According to DFT (PBEsol), cubic potassium hexachlorotantalate(IV) (Fm-3m) has a mass per unit volume of 3.346 g/cm³, a mean nearest-neighbour distance of 2.628 Å, a unit-cell edge length a of 9.784 Å and a mean Ta-site bond distance (CN = 6) of 2.391 Å. In the lab, it shows a = 9.993 Å (293 K, diffraction). In the lab, K2TaCl6 (phase not stated) shows a density of 3.017 g/cm³.

At the DFT (PBE) level, hexagonal silicon dioxide (P6_322) (remark: without LO-TO splitting) shows a top zone-centre optical mode of 1226 cm-1. As measured, SiO2 (P42/mnm) has a highest zone-centre phonon of 966.2 cm⁻¹ (Raman).

According to DFT (PBEsol), monoclinic F3In2La2N3 (Pm) has an E_form of -1.74 eV atom⁻¹.

At the DFT (PBE) level, A-type yttria (-2% biaxial strain in the (10-10) plane) shows a calculated minimum direct energy gap of 4.711 eV. When unstrained Y2O3 (Ia-3) is measured, the band gap is 5.6 eV (approximate value).

At the DFT (PBE) level, orthorhombic Ni2PbV2 (Pmc2_1) shows a V/N of 14.8 A^3/atom.

According to DFT (PBE), monoclinic AlGa3O6 (Cm) has a harmonic average of the effective mass of holes over crystal directions of 3.443 m_0.

At the DFT (PBE) level, trigonal Bi2O6ScY (P3m1) shows a V/N of 14.2 A^3/atom.

According to rev-vdW-DF2, orthorhombic Ge2SSe (Pmc2_1) has an E_form of -0.31 eV atom⁻¹.